| Crystal | Symmetry | System | Method | Remark | Result | measured |
|---|---|---|---|---|---|---|
| HfEr₂S₅ | C2/m, monoclinic | - | HSE06 | 4f levels left out | calculated least direct gap 2.57 eV | - |
| Be₂ZnTe₃ | Cmc2₁, orthorhombic | - | HSE06 | - | magnetic moment 0.00 μB/atom | - |
| AlB2-type ScB₂ | - | - | r2SCAN | - | shear modulus 204.1 GPa; Young's modulus 455 GPa | Young's modulus 480 GPa (experiment quoted from Levchenko et al.) |
| MgKSb | P4/nmm, tetragonal | - | r2SCAN+rVV10 | - | density 3.27 g/cm³; energy above competing phases -128 meV/atom; cohesive energy 2.59 eV/atom | - |
| TaS3 | Pnma | - | r2SCAN, from the optical spectrum | - | plasma energy of the free electrons 5.20 eV | - |
| pyrite-type RuS₂ | Pa-3, cubic | - | r2SCAN | - | magnetic moment 0.00 μB/atom | - |
| Si₄TeS₂ | Pmn2₁, orthorhombic | temperature: 300 | r2SCAN+rVV10 | - | lattice thermal conductivity along c at 300 K by the Boltzmann equation in r2SCAN 17.61 W/(m K) | - |
| Mn₂MgNaGeAs | P4mm, tetragonal | - | r2SCAN | - | largest atomic moment 3.79 μB; magnetisation 0.00 T; size of the spin polarisation at Fermi level 0.00 %; lead of parallel spins over the best other order -299 meV per magnetic atom | - |
| TaOBr₃ | P4₂/mnm, tetragonal | - | HSE06 | - | calculated band gap 3.32 eV | - |
| Y₃Se₄ | C2/m, monoclinic | - | r2SCAN+rVV10 | - | magnetic moment 0.00 μB/atom | - |
| PtMn₂O₆ | Pnnm, orthorhombic | - | r2SCAN+U | - | density 7.58 g/cm³ | - |
| Ga₁₂CdCs₄Sb₆P₄ | Cm, monoclinic | - | r2SCAN | - | density 5.59 g/cm³; energy above competing phases 54 meV/atom; cohesive energy 2.84 eV/atom | - |